DFT results

crystal	symmetry	system	experiment	method	result
(132)-oriented orthorhombic Mn₅Co₆As surface	Cmmm	-	-	r2SCAN	work function Φ 4.4 eV
orthorhombic YPo₃	Cmcm	-	-	r2SCAN, intrinsic part, bands filled at 300 K	σSH (r2SCAN) 265 ħ/e S/cm; collinear spin Hall conductivity from r2SCAN with spins parallel to the spin current 130 ħ/e S/cm
Rb2Ge2S5	C2/c	-	-	r2SCANh, of the electrons alone, at long wavelengths	linear birefringence 0.029; refractive index (RI) 1.874
cubic Tl₃TaSe₄	I-43m	-	-	HSE06	computed Eg (direct) 2.78 eV
rhombohedral ordered Mg₀.₅Cd₀.₅Te	R3m	-	-	r2SCAN+rVV10	average volume per atom 34 Å³/atom
tetragonal Mg₂ZrSn	P4/nmm	-	-	r2SCAN+rVV10	density 4.90 g/cm^3; energy above the convex hull of competing phases 134 meV/atom; cohesion energy 3.49 eV per atom; density of states at the Fermi level 0.56 per eV per atom
orthorhombic MgSiN2	Pna21	-	band gap = 5.6 eV (wurtzite-type superstructure, orthorhombic, powder, X-ray absorption and emission spectroscopy)	evGW0	computed electronic band gap 6.5 eV
tetragonal KNaLaTaO₅	P4/nmm	-	-	HSE06	computed Eg (direct) 5.22 eV
trigonal Ba₂CaO₃	P-3m1	-	-	r2SCAN	density 5.39 g/cm^3; energy above the convex hull of competing phases 89 meV/atom; cohesion energy 5.27 eV per atom
tetragonal Cu₄HfSe₄	I-42m	-	-	r2SCAN	density 6.68 g/cm^3; energy above the convex hull of competing phases 48 meV/atom; cohesion energy 4.14 eV per atom
orthorhombic ordered BiTe₀.₅S₂.₅	Cmcm	-	-	r2SCAN+D4	density 4.78 g/cm^3; energy above the convex hull of competing phases 115 meV/atom
tetragonal Mn₃Ni₇Ge₂	I4/mmm	-	-	r2SCAN	average volume per atom 12 Å³/atom
HfMoO4	P2/c	-	-	HSE06, on the structure from r2SCAN	high-frequency dielectric constant ε∞ 5.22
beta-TaON	P21/c	-	-	optB86b-vdW	formation enthalpy -2.1 eV per atom
Sn3SiO8	Immm	-	-	HSE06	computed electronic band gap 3.4 eV
rhombohedral Li₂Pd₂Ge	R-3m	-	-	r2SCAN	spin polarization of the current (negative for minority spin) 0.00 %; lowest intraband plasma frequency over all polarization directions 5.22 eV; highest Drude plasma frequency along any direction 6.95 eV; ρ0λ 10.7 10⁻¹⁶ Ω m²; ρ0λ along the optimal transport axis 9.5 10⁻¹⁶ Ω m²; highest ρλ among the transport axes 14.4 10⁻¹⁶ Ω m²
monoclinic BaPt₂Sb₂	C2/m	-	-	r2SCAN+rVV10	average volume per atom 24 Å³/atom
cubic DyAl₂	Fd-3m	-	-	phonons alone in PBEsol, at 300 K	electronic mean free path ℓ at room temperature 4.8 nm
Lu3Co11B4	P6/mmm	-	-	r2SCAN+DMFT at 600 K with a fixed double counting, paramagnetic, with an assumed rate for phonons	thermopower at 600 K from DMFT -24.4 μV/K
vacancy-ordered double perovskite Cs₂WCl₆	-	-	-	r2SCAN	absorption length at 30.4 nm (TDDFT) 106.8 nm; absorption length at 58.4 nm (TDDFT) 8.7 nm; TDDFT reflectance at 30.4 nm 0.28 %; TDDFT reflectance at 58.4 nm 14.1 %; ratio of the absorption depth at 30.4 nm to that at 58.4 nm 12.3
Ga6S7	P21/m	-	-	r2SCAN	density 4.09 g/cm^3; energy above the convex hull of competing phases 184 meV/atom; cohesion energy 3.51 eV per atom
(100)-oriented cubic Cu surface	Fm-3m	-	work function = 4.65 eV (fcc, (100) face, UPS)	r2SCAN+rVV10	work function Φ 4.7 eV
rhombohedral CaSn₄Te₅	R-3m	temperature: 300	-	r2SCAN+rVV10	r2SCAN Boltzmann-transport lattice thermal conductivity κl along the best-conducting direction at room temperature 1.12 W m⁻¹ K⁻¹; average lattice thermal conductivity κL at room temperature without isotope scattering (Boltzmann transport equation, r2SCAN) 1.07 W m⁻¹ K⁻¹; proportion of heat-carrying phonon scattering due to four-phonon interactions in an r2SCAN BTE calculation at room temperature 24.4 %; phonon mean free path at which the normalized cumulative κL reaches 0.5 (BTE with r2SCAN, T = 300 K) 3.4 nm; lattice thermal conductivity along the a axis at room temperature from the Boltzmann transport equation with r2SCAN 1.12 W m⁻¹ K⁻¹; phonon thermal conductivity along b at room temperature from r²SCAN Boltzmann transport calculations 1.12 W m⁻¹ K⁻¹
monoclinic Ag₂In₂Te₃S	C2	-	-	perturbation theory (r2SCAN)	ion-clamped dielectric constant passed to AMSET 9.0